1. tetragonal LiMnS2 (I41/amd, tetragonal): r2SCAN+rVV10 density ρ 3.27 g/cm3, energy of cohesion 3.97 eV atom⁻¹
2. ScMnCo4Al2 (I41/amd): r2SCAN meta-GGA mean atomic volume 12.4 Å^3/atom
3. orthorhombic CaC8O (Pmmm, orthorhombic): r2SCAN+rVV10 density ρ 2.04 g/cm3, energy above the convex hull of competing phases 334 meV/atom, energy of cohesion 7.00 eV atom⁻¹, total DOS at the Fermi energy 0.08 per eV per atom
4. pyrite-type MgSe2: DFT (PBE) density ρ 4.38 g/cm3, energy above the convex hull of competing phases 6 meV/atom, energy of cohesion 3.08 eV atom⁻¹
5. TaO2Cl2 (P-1): r2SCAN+rVV10 ΔE_f -2.18 eV atom⁻¹
6. tetragonal SrSO4 (I41/a, tetragonal): HSE06 hybrid DFT mean atomic volume 12.9 Å^3/atom; vs observed: SrSO4 (Pnma): volume = 12.83 Å³/atom (diffraction)
7. tetragonal Ba2Nb5O9 (P4/mmm, tetragonal): DFT (PBE) ΔE_f -2.56 eV atom⁻¹
8. rhombohedral NaHCl2 (R-3m, rhombohedral): DFT (PBE) calculated min. direct gap 5.43 eV